Within SevenNet-l3i5 (machine-learned potential), Hf3Nb3Ru4Ir2 (P4/mmm, tetragonal) is found to have an enthalpy of formation of -0.53 eV per atom.
Within MACE-MPA-0+D3(BJ) (machine-learned potential), CuAgGa2S3Te (Cm) is found to have a frequency of the lowest Γ-point optical mode (negative values denote imaginary frequencies) of 49.79 1/cm.
HfV2SSe5 (P3m1, trigonal) (keeping the HfZr2SSe5 lattice) was studied in DFT-LDA, where its magnetic moment equals 0.25 Bohr magnetons per atom.
Within r2SCAN+rVV10, WNi4 (I4/m) is found to have a near-Fermi-level density of states (DOS, window half-width ≈ 0.2 eV) of 0.880 states/eV per atom.
Fe2PtAl3 (P4/mmm, tetragonal) (+1% axial strain in the [100] direction) was studied in SOGGA, where its near-Fermi-level density of states (DOS, window half-width ≈ 0.2 eV) equals 0.720 states/eV per atom, its spin polarization near E_F equals -44.89 %, its maximum local spin moment equals 0.302 μ_B, its strain energy per atom equals 0.405 meV/atom and its σ_uniaxial (tensile > 0) equals 1.089 GPa.
Co3Ni (P-6m2, hexagonal) ((0001) plane strained biaxially by +0.5%) was studied in GGA-PBEsol, where its mean atomic volume equals 10.5 Å^3/atom.
Within DD-RSH-CAM, C8H8N4O2 (P21/c, monoclinic) (under 1 GPa pressure) is found to have a theoretical E_g (direct) of 7.428 eV.
Within GGA-PBEsol, CdZn3Se4 (I-42m) is found to have a theoretical E_g (direct) of 0.976 eV. Experiment gives CdZn3Se4 (alloy, F-43m) a band gap of 2.46 eV (film, 15 K, photoluminescence).
Within rev-vdW-DF2, Bi4Ge3O12 (I4/mmm) (+4.5% uniaxial strain along [110], other dimensions held) is found to have a median optical transition energy of 5.848 eV, a strain energy per atom of 19.22 meV/atom and a σ_uniaxial (tensile > 0) of 11.12 GPa.
TaPtSe4 (P2/m, monoclinic) was studied in r2SCAN+D3(BJ), where its lattice parameter along the a axis equals 5.955 angstrom, its lattice parameter b equals 3.643 angstrom, its cell length c equals 6.277 angstrom, its mass per unit volume equals 8.439 g/cm3, its mean NN distance equals 2.547 angstrom and its lattice angle β of the conventional cell equals 90.22 degrees.
rock-salt scandium(III) nitride (ε_biax = +1% in the (001) plane, all other strains zero) was studied in MACE-MPA-0 (machine-learned potential) (remark: without LO-TO splitting), where its maximum zone-center phonon frequency (no LO-TO splitting) equals 287 1/cm. Experiment gives ScN (Fm-3m) a highest zone-centre phonon of 340.7 cm⁻¹ (film, spectroscopic ellipsometry).
Within r2SCAN meta-GGA, Ti2Mn2Ir2GaAl (P-4m2, tetragonal) (remark: doubtful) is found to have a magnetic moment of 0.80 Bohr magnetons per atom.
Within PBEsol+DMFT, WNb2O6 (C2) (on the lattice of WTi2O6) is found to have a highest long-lived on-site d-electron moment in the paramagnetic (PM) phase of 0.276 μ_B, a largest equal-time local magnetic moment of any d shell of 1.476 μ_B and a quasiparticle mass enhancement of 1.204.
Co2CuAl (P4/mmm, tetragonal) was studied in LDA+SOC, where its theoretical E_gap equals 0.00 eV.
ordered TaSi0.5Ge1.5 (C2, monoclinic) was studied in PET-OMAD-S (machine-learned potential) (remark: without LO-TO splitting), where its maximum zone-center phonon frequency (no LO-TO splitting) equals 348 1/cm.
Within r2SCAN meta-GGA, MgHg2Zn3Te6 (Pmm2, orthorhombic) (under 2 GPa pressure) is found to have a hole effective mass m_h* harmonically averaged over directions of 0.228 mₑ.
Within r2SCAN meta-GGA, BaBF5 (Pmn21) (+0.5% biaxial strain in the (001) plane) is found to have a strain energy per atom of -0.044 meV/atom and an average in-plane normal stress (+ tensile, − compressive) of 0.472 GPa.
YbAsO4 (I41/amd) (+1.5% uniaxial strain along [001]) was studied in MS2, where its CBM effective mass equals 0.41 mₑ.
Within rSCAN, IrSbTe (P213) (+2% biaxial strain in the (111) plane) is found to have a theoretical E_gap of 0.81 eV.
In3B2As5 (Imm2, orthorhombic) (ε_biax = +3% in the (100) plane, all other strains zero) was studied in DFT-LDA, where its theoretical E_gap equals 0.00 eV.
Within B3LYP, Sc2Sn2O7 (C2/m, monoclinic) is found to have a theoretical E_g (direct) of 4.955 eV.
Within optPBE-vdW, Ru2Co3Ni (Pm, monoclinic) is found to have a magnetic moment of 0.78 Bohr magnetons per atom.
Within AM05, MgTi2B6 (P6/mmm, hexagonal) is found to have a near-Fermi-level density of states (DOS, window half-width ≈ 0.2 eV) of 0.206 states/eV per atom.
Within HSE06 hybrid DFT, Rb3NaAu2P2 (Pm, monoclinic) is found to have an enthalpy of formation of -0.45 eV per atom.
Sc3CoAl3Ge2 (P-62m, hexagonal) was studied in PBEsol+DMFT, where its highest long-lived on-site d-electron moment in the paramagnetic (PM) phase equals 0.077 μ_B, its largest equal-time local magnetic moment of any d shell equals 1.377 μ_B and its quasiparticle mass enhancement equals 1.066.
Nb4Ga3 (P6/mmm, hexagonal) was studied in PET-OMAD-S (machine-learned potential), where its enthalpy of formation equals -0.29 eV per atom.
Within HISS, MgNi2 (Pnma, orthorhombic) (keeping the MgPd2 lattice) is found to have a magnetic moment of 0.63 Bohr magnetons per atom.
Within GGA-PBEsol, MnFe3Co3Pt (P4mm, tetragonal) (remark: not the ground state) is found to have an elastic constant C44 of 94.91 GPa and a Poisson's ratio (Voigt–Reuss–Hill average) of 0.332.
Rb3RhH6 (Fm-3m) was studied in PBEsol+DMFT, where its highest long-lived on-site d-electron moment in the paramagnetic (PM) phase equals 0.000 μ_B and its largest equal-time local magnetic moment of any d shell equals 1.056 μ_B.
Within BLYP+D3(BJ), Al3Ga3S6TeSe2 (Cm, monoclinic) is found to have a hole effective mass m_h* harmonically averaged over directions of 0.790 mₑ.
Within TM, epsilon-bismuth trioxide is found to have a median optical transition energy of 5.756 eV.
Within GGA-PBEsol, In2Ga2GeO8 (C2/m) (-3% biaxial strain in the (001) plane) is found to have a mean atomic volume of 12.1 Å^3/atom.